crystal	space group	system	functional	remark	result	measured
W4S5Se3	Cm	Cm order with 45% unlike pairs	PBE	doubtful: it includes the strain energy of another functional's geometry	E_form -0.73 eV/atom	-
face-centered tetragonal In	-	-	RPBE	-	atomic volume 28.3 Å³ per atom	volume 26.02 Å³/atom (diffraction)
AlGa₃P₂As₂	Cm, #8	[001] axis strained by +1.5%, remaining dimensions unchanged	PBE	doubtful	static εr 13.9	-
ZrGeO₄	Cmmm, #65	-	rigid-ion Morse (force field)	-	bulk modulus 275 GPa	ZrGeO4 (I41/a): bulk modulus 238 GPa (high-pressure angle-dispersive powder X-ray diffraction)
wurtzite SiGe	P63mc	-	PBE	-	Voigt–Reuss–Hill shear modulus 55.02 GPa; Hill-averaged Young's modulus 132.6 GPa; ΔE (vs. I4̄m2 phase) 22.28 meV/atom	-
TaZrC₂	Pmm2, #25	-	PBE	-	density of states within about 0.2 eV of the Fermi energy 0.668 states/eV per atom; avg. Fermi velocity vF 3.162 10⁵ m/s	-
SrCaZr2O6	P4/mmm	on the lattice of SrCaTi2O6	PBE	-	average nearest-neighbor distance 2.113 Å; average Zr-site bond length (6 nearest neighbors) 1.958 Å	-
Cu₃CsS₂	P3̄m1, #164	-	WC	-	electron band mass 0.45 m₀	-
PtZrSi₂	Pmn2₁, #31	under biaxial strain of +1.5% in the (001) plane	PBEsol	-	lattice constant a 4.125 Å; lattice constant b 5.837 Å; unit-cell parameter c 5.227 Å; ρ 9.037 g cm⁻³; average nearest-neighbor distance 2.589 Å; minimum first-shell coordination distance d_min of Zr 2.730 Å	-
Al4TeSe2S	P3m1	+1.6% uniaxial strain along [1-100], other dimensions held	SevenNet-l3i5+D3(BJ) (machine-learned potential)	-	E_strained − E_unstrained 1.487 meV/atom; applied uniaxial stress (σ > 0 for tension) 1.123 GPa	-
monoclinic PdBi₂	-	C2/m starting geometry	r2SCAN+D3(BJ)	-	E_form -0.21 eV/atom	-
ScCu2InO4	C2/m	-1% biaxial strain in the (001) plane	PET-OMAD-S (machine-learned potential)	-	atomic volume 13.0 Å³ per atom	-
In2GaAlO6	P-6m2	+2.4% biaxial strain in the (0001) plane	PBEsol	-	lattice constant a 3.373 Å; unit-cell parameter c 11.72 Å; ρ 6.077 g cm⁻³; average nearest-neighbor distance 1.970 Å; minimum first-shell coordination distance d_min of In 2.201 Å; longest In–neighbour distance in the first coordination sphere 2.202 Å	-
Cr₂Ba₂O₅	Pbam, #55	-	r2SCAN	-	magnetic moment per atom 0.00 μB per atom	-
NbTaNa₂O₆	R3, #146	under biaxial strain of -1.5% in the (0001) plane	r2SCAN	-	E_strained − E_unstrained 4.380 meV/atom; average in-plane stress (tensile positive) -4.098 GPa	-
TiSi₂O₆	C222, #21	-	RPBE	-	atomic volume 16.2 Å³ per atom	-
InBiTe₃	-	nanosheet	LDA	doubtful	ionization potential (IP) 5.28 eV	-
Cd₃MnO₄	P4/mmm, #123	-	MACE-MPA-0 (machine-learned potential)	-	bulk modulus 132 GPa	-
Al₄Ni₃	C2/m, #12	under biaxial strain of +1.2% in the (100) plane	PBEsol	-	density of states within about 0.2 eV of the Fermi energy 0.497 states/eV per atom; E_strained − E_unstrained 1.160 meV/atom; average in-plane stress (tensile positive) 1.262 GPa	-
NbP	P6̄m2, #187	under biaxial strain of +0.5% in the (0001) plane	PBEsol	-	frequency of the lowest Γ-point optical mode (negative values denote imaginary frequencies) 342.2 1/cm	-
SnHf₂O₆	P3̄m1, #164	pressurized to 10 GPa	B3LYP	-	calculated band gap 4.89 eV	-
PtRb₂C₂	P3̄m1, #164	in the Cs₂PtC₂ lattice	r2SCAN	-	calculated smallest direct gap 1.070 eV	-
HfSnO₄	Pnc2, #30	-	LAK	-	atomic volume 12.2 Å³ per atom	-
NbGe₂	I4/mmm, #139	-	PBE	-	density of states within about 0.2 eV of the Fermi energy 0.325 states/eV per atom; avg. Fermi velocity vF 6.785 10⁵ m/s	-
Ta₂AgLiO₆	R3, #146	-	MS2	doubtful: it includes the strain energy of another functional's geometry	E_form -2.30 eV/atom	-
InSn	C222	-	AM05	-	E_form 0.04 eV/atom	-
cotunnite-type BaI₂	-	under biaxial strain of +4.5% in the (001) plane	MACE-MPA-0 (machine-learned potential)	-	frequency of the lowest Γ-point optical mode (negative values denote imaginary frequencies) 12.52 1/cm	-
Cr2WMoN4	P3m1	+1.6% biaxial strain in the (0001) plane	PBEsol	-	density of states within about 0.4 eV of the Fermi energy 0.621 states/eV per atom	-
TiRuIrAl	P4mm	-	optB88-vdW	-	atomic volume 14.2 Å³ per atom	-
2H-CuAlO2	P63/mmc	-	PW91	-	calculated smallest direct gap 2.568 eV	-
PtCoFe	C2/m, #12	under biaxial strain of +1% in the (100) plane	PBEsol	-	lattice constant a 8.557 Å; lattice constant b 2.668 Å; unit-cell parameter c 7.388 Å; ρ 13.47 g cm⁻³; average nearest-neighbor distance 2.569 Å; minimum first-shell coordination distance d_min of Fe 2.556 Å	-
SnSi7C8	Cm	-0.5% biaxial strain in the (001) plane	MACE-MPA-0+D3(BJ) (machine-learned potential)	-	atomic volume 10.9 Å³ per atom	-